1. NaCl-type InSe: DFT-PBEsol V/N 24 Å³/atom
2. Sr2CaRuO6 (No. 225): DFT (LDA) (remark: not the ground state; doubtful) V/N 13 Å³/atom
3. TiNb5W2Co4 (No. 139): DFT-PBEsol V/N 15 Å³/atom
4. ordered Hf3.5Zr0.5C2SO (No. 6): DFT-PBEsol V/N 13 Å³/atom
5. BeHg2ZnSeTe3 (No. 6): DFT-r2SCAN V/N 29 Å³/atom
6. Ag12InAu3 (Fmm2): DFT-PBEsol V/N 17 Å³/atom
7. Na3Ca2TaO6 (No. 70): r2SCAN+rVV10 V/N 13 Å³/atom [measured: volume = 12.81 Å³/atom (298 K, diffraction)]
8. Ba2IrBiO6 (No. 2): DFT-r2SCAN (remark: doubtful) V/N 15 Å³/atom
9. Pb4CdS5 (No. 79): PET-OMat-S (machine-learned potential) V/N 26 Å³/atom
10. Ru8Ge (No. 12): MACE-MPA-0 (machine-learned potential) V/N 14 Å³/atom
11. ordered AlP0.2Sb0.8 (No. 44): PET-MAD-S 1.6 (machine-learned potential) V/N 27 Å³/atom
12. Mo2Ni (No. 140): DFT-r2SCAN V/N 14 Å³/atom
13. scheelite-type LuVO4: SevenNet-0 (machine-learned potential) V/N 12 Å³/atom [measured: LuVO4 (I41/amd): volume = 12.80 Å³/atom (298 K, diffraction)]
14. BaAl3GaO7 (P63): DFT-r2SCAN V/N 12 Å³/atom
15. V3Mn2Fe (No. 123): DFT-r2SCAN (remark: doubtful) V/N 13 Å³/atom
16. ordered PbSnSe0.5Te0.75S0.75 (No. 12): DFT-r2SCAN V/N 29 Å³/atom
17. Hf5MoFe4 (P4/mmm): PET-OMat-S (machine-learned potential) V/N 16 Å³/atom
18. CaMgSn2P4O16 (C2/m): MACE-MPA-0 (machine-learned potential) V/N 13 Å³/atom
19. Ti2Ru6B (No. 225): DFT-r2SCAN V/N 13 Å³/atom
20. ZrMnZn4 (No. 216): DFT-r2SCAN V/N 15 Å³/atom
21. Ru4CoAu4 (No. 139): DFT-HSE06 (remark: doubtful) V/N 16 Å³/atom
22. ordered Ba0.25Ca0.75Se (No. 123): DFT-r2SCAN V/N 29 Å³/atom
23. Sr2PbC3O9 (No. 5): DFT-PBEsol V/N 14 Å³/atom
24. LiScPdSn (No. 216): DFT-PBEsol V/N 17 Å³/atom